Simulation summary

rutile SnO2 [P42/mnm] by LAK -> computed smallest direct gap 1.944 eV; vs measured: band gap = 3.6 eV (n-type)
zincblende magnesia, same cell size and shape as ZnO by WC -> computed smallest direct gap 3.526 eV; vs measured: unstrained MgO (Fm-3m): band gap = 7.8 eV
SnGeSe2 [Pmc21] by HSE06@PBE -> computed smallest direct gap 1.199 eV
ScInN₂ [P4/mmm, #123], uniaxial [001] strain of +3%, laterally clamped by HSE03 -> computed smallest direct gap 1.662 eV